{"compound": "Mg3BiPAs2", "space_group": "P-6m2", "method": "revTPSS", "calculated band gap [eV]": 0.00}
{"compound": "cesium lead trichloride", "space_group": "No. 62", "lab value": "CsPbCl3 (Pm-3m): volume 35.22 Å³/atom (diffraction)", "method": "DFT (LDA)", "volume [Å³/atom]": 30.2}
{"compound": "HfSrC4", "space_group": "No. 12", "method": "DFT-PBEsol", "bulk modulus [GPa]": 114}
{"compound": "ordered Ge1.5Si1.5N4", "space_group": "No. 174", "system": "+1% axial strain in the [0001] direction", "method": "LAK", "calculated smallest direct gap [eV]": 4.143}
{"compound": "FeSc2Se4", "space_group": "No. 227", "method": "DFT-PBE", "density [g/cm³]": 4.581, "mean distance to the nearest neighbour [Å]": 2.529, "lattice constant a [Å]": 11.02, "mean distance from the Fe site to its 4 nearest neighbours [Å]": 2.454}
{"compound": "Mg2GeSiO6", "space_group": "Cc", "system": "-1.2% biaxial strain in the (010) plane", "method": "DFT-PBEsol", "volume [Å³/atom]": 10.4}
{"compound": "ZnCu2", "space_group": "I4/mmm", "system": "+1% biaxial strain in the (001) plane", "method": "DFT-PBE", "density of states within about 0.2 eV of the Fermi level [states/eV per atom]": 0.303, "mean Fermi velocity [10⁵ m/s]": 11.17, "mean in-plane stress, positive in tension [GPa]": 0.158}
{"compound": "ordered ZrS1.25Se0.75", "system": "sheet, strained +1.6% along both in-plane axes", "method": "DFT (LDA)", "electron affinity [eV]": 5.46}
{"compound": "SnGe2SiO8", "space_group": "P3m1", "method": "AM05", "volume [Å³/atom]": 22.1}
{"compound": "Mo3ReS8", "space_group": "Pmm2", "method": "r2SCAN+rVV10", "lattice constant a [Å]": 3.166, "lattice constant b [Å]": 12.37, "lattice constant c [Å]": 5.508, "density [g/cm³]": 5.621, "mean distance to the nearest neighbour [Å]": 2.394}
{"compound": "W4GaAlC2", "space_group": "P-6m2", "system": "-0.5% uniaxial strain along [0001]", "method": "DFT-PBEsol", "lattice constant a [Å]": 3.010, "lattice constant c [Å]": 13.34, "density [g/cm³]": 13.58, "mean distance to the nearest neighbour [Å]": 2.273, "shortest distance from W to its first shell of neighbours [Å]": 2.113, "longest distance from W to its first shell of neighbours [Å]": 2.114}
{"compound": "C5Si7", "space_group": "No. 156", "method": "MACE-MPA-0 (machine-learned potential)", "lowest optical phonon at the zone centre (negative if imaginary) [cm⁻¹]": 92.54}
{"compound": "Co2PtMn", "space_group": "No. 99", "method": "PET-OMat-S (machine-learned potential)", "remark": "without LO-TO splitting", "highest zone-center phonon frequency [cm-1]": 271}
{"compound": "VGaC2", "space_group": "No. 156", "system": "+4.5% axial strain in the [0001] direction", "method": "DFT-PBE", "remark": "doubtful", "density of states within about 0.2 eV of the Fermi level [states/eV per atom]": 0.261}
{"compound": "Mn2Sb3V3O14", "space_group": "No. 166", "method": "PBE+U", "lattice constant a [Å]": 7.174, "lattice constant c [Å]": 17.13}
{"compound": "Hf2ZrGeS8", "space_group": "Pmm2", "system": "at 4.5 GPa", "method": "HSEsol", "remark": "doubtful: the step to a band edge, which was taken from another method's bands, may not hold here", "calculated band gap [eV]": 0.00}
{"compound": "MgSi3", "space_group": "No. 187", "method": "rSCAN", "calculated band gap [eV]": 0.00}
{"compound": "ordered Ga0.75Al0.25P", "space_group": "No. 156", "method": "GFN1-xTB (tight binding)", "lowest optical phonon at the zone centre (negative if imaginary) [cm⁻¹]": 59.47}
{"compound": "anatase-type stannic oxide", "system": "+2% axial strain in the [001] direction", "method": "DFT (LDA)", "mean transverse strain [%]": -0.614}
{"compound": "NbZrCN", "space_group": "No. 123", "method": "DFT (LDA)", "density of states within about 0.2 eV of the Fermi level [states/eV per atom]": 0.360, "mean Fermi velocity [10⁵ m/s]": 7.845}
{"compound": "CoFePd2", "space_group": "No. 25", "system": "at the lattice parameters of Mn2FeCo", "method": "DFT-PBE", "net magnetic moment [μB/atom]": 1.21}
{"compound": "IGZO", "space_group": "No. 160", "system": "biaxially strained by +2% in the (0001) plane", "method": "DFT-PBEsol", "strain normal to the (0001) plane [%]": -1.960}
{"compound": "GaAl2NP2", "space_group": "I-4m2", "method": "PW91", "calculated band gap [eV]": 0.39}
{"compound": "ordered Hf0.25Zr0.75O2", "space_group": "No. 115", "system": "biaxially strained by +1.5% in the (001) plane", "method": "DFT-PBE", "remark": "doubtful", "hole mass (harmonic mean over directions) [m_e]": 1.443}
{"compound": "CuRuTaTi", "space_group": "No. 99", "method": "PET-OMat-S (machine-learned potential)", "bulk modulus [GPa]": 189}
{"compound": "HfSnSi2Se8", "space_group": "No. 47", "method": "DFT-r2SCAN", "remark": "doubtful: it includes the strain energy of another functional's geometry", "formation energy [eV/atom]": -0.40}
{"compound": "L12 Ni3Ge", "system": "at 6 GPa", "method": "DFT-PBE", "mean Fermi velocity [10⁵ m/s]": 1.656}
{"compound": "Ga3AlB4N4P4", "space_group": "No. 187", "system": "biaxially strained by +1% in the (0001) plane", "method": "mBJ", "calculated smallest direct gap [eV]": 0.921}
{"compound": "rock-salt ScN", "space_group": "Fm-3m", "method": "PBE+SOC", "density of states within about 0.2 eV of the Fermi level [states/eV per atom]": 0.021, "shear modulus (Hill average) [GPa]": 156.1, "Young's modulus (Hill average) [GPa]": 371.6, "elastic constant C11 [GPa]": 388.1, "elastic constant C12 [GPa]": 105.7, "elastic constant C44 [GPa]": 166.9}
{"compound": "Rh3Cu", "space_group": "Pmmm", "method": "AM05", "formation energy [eV/atom]": 0.06}
{"compound": "titanium", "space_group": "No. 191", "system": "+3% biaxial (10-10) strain at constant perpendicular cell length", "method": "DFT-PBE", "remark": "without LO-TO splitting", "highest zone-center phonon frequency [cm-1]": 201}
{"compound": "PtSSe", "space_group": "Cm", "method": "rev-vdW-DF2", "volume [Å³/atom]": 20.1}